At the LDA level, NiPdTe2 in P-3m1 (compare: elements) shows a V_0 (LDA) of 18.90 A^3/atom and an E_form calculated within the LDA of -0.294 eV atom⁻¹.

According to r²SCAN, YFeAsN in Cmcm has a formation energy from the elements of -0.91 eV atom⁻¹.

According to r2SCAN+rVV10, cubic Br3CsSn has a modulus of rigidity (G) of 10.8 GPa and a Young's modulus of 28 GPa.

At the r2SCANh level, Ca2Sb in I4/mmm shows an atomic volume of 31.6 A^3/atom. Experimentally, Ca2Sb (I4mm) has a volume of 30.04 Å³/atom (diffraction).

According to r²SCAN, Cr2MnS4 in Imma has a maximum on-site magnetic moment of 4.16 μ_B, a saturation magnetic polarisation J_s of 0.47 T, a modulus of the electron spin polarization P(E_F) of 100 % and an energy gain of the FM state over the most stable alternative spin configuration of -5.7 meV per magnetic atom. Measurements on Cr2MnS4 (Fd-3m) find an ordered moment of 4.7 μB (for Mn, at 4.2 K, by neutron diffraction). Measurements on Cr2MnS4 (spinel, Fd-3m) find a saturation moment per atom of 0.171 μB (1.5 K, extrapolated to zero field, magnetization).

At the HSEsol level, LiSbBr6 in R-3 shows a theoretical band gap of 1.96 eV.

At the r²SCAN level, MnPtY in Pnma (no spin) shows a theoretical density of 10.02 g cm⁻³, an atomization energy per atom of 4.67 eV atom⁻¹ and a density of states at the Fermi energy of 1.061 per eV per atom.

According to r2SCAN+rVV10, AuCdCsTe2 in Cmme has a bulk modulus B_0 of 20 GPa.